First-principles data

| compound | space group | system | experimental value | functional | volume [Å³/atom] |
|---|---|---|---|---|---|
| zinc(II) selenide | #186 | -2.4% uniaxial strain along [11-20] | unstrained ZnSe (F-43m): volume = 22.55 Å³/atom (diffraction) | Stillinger-Weber (force field) | 22.6 |
| CoNi3Si8 | #65 | +2.25% biaxial strain in the (010) plane | - | vdW-DF | 14.2 |
| silver gallium telluride | #216 | - | AgGaTe2 (I-42d): volume = 29.51 Å³/atom (diffraction) | DFT (r2SCAN) | 31.2 |
| Mg6Ag2Ga | #164 | - | - | DFT (PBEsol) | 19.2 |
| Ti2Pt3S4Se6 | #156 | at 4 GPa | - | rev-vdW-DF2 | 19.0 |
| AuCuFe2O4 | #187 | +1.2% biaxial strain in the (0001) plane | - | DFT (r2SCAN) | 12.1 |
| Au3Cu2 | #164 | +2.4% uniaxial strain along [11-20] | - | BEEF-vdW | 17.6 |
| Y2NiPdAs2 | #26 | -0.8% uniaxial strain along [010] | - | PET-OMAD-S (machine-learned potential) | 18.7 |
| Pd3Cu2In2 | R-3m | -0.5% biaxial strain in the (0001) plane | - | hybrid DFT (HSE06) | 15.9 |
| W6PtCu | #123 | - | - | DFT (r2SCAN) | 15.3 |
| InAlSe3 | #36 | +1.5% biaxial strain in the (010) plane | - | HSE06+D3 | 26.3 |
| ScPdNS | #123 | - | - | PET-OMat-S (machine-learned potential) | 14.3 |
| Sn2GeC | #187 | - | - | DFT (r2SCAN) | 23.2 |
| Ag3Ga | #221 | - | - | DFT (r2SCAN) | 16.9 |
| Cu2ZnGeSTe3 | #38 | at 3 GPa | - | PET-OMat-S (machine-learned potential) | 24.3 |
| ordered GaSe0.75S0.25 | #186 | at 3 GPa | - | rev-vdW-DF2 | 22.4 |
| lanthanum tantalate | #61 | - | volume = 13.66 Å³/atom (diffraction) | DFT (r2SCAN) | 13.9 |
| Cu3Au-type TiIr3 | - | at 8 GPa | TiIr3 (Pm-3m) at ambient pressure: volume = 14.21 Å³/atom (diffraction) | DFT (PBEsol) | 13.8 |
| yttrium orthovanadate | #141 | +2% biaxial strain in the (100) plane | unstrained YVO4 (I41/amd): volume = 13.28 Å³/atom (diffraction) | DFT (PBEsol) | 13.5 |
| Ta8W | #139 | - | - | DFT (r2SCAN) | 17.8 |
| ordered NbPdSi0.75Ge0.25 | #6 | -2.4% uniaxial strain along [010] | - | PET-OMAD-S (machine-learned potential) | 14.9 |
| Sr2ScAuO6 | #225 | at 6 GPa | - | hybrid DFT (HSE06) | 12.5 |
| Pb4HgTe5 | I4/mmm | -2% biaxial strain in the (001) plane | - | PET-MAD-S 1.6 (machine-learned potential) | 32.9 |
| CoIrSi4 | #123 | - | - | PET-OMat-S (machine-learned potential) | 14.2 |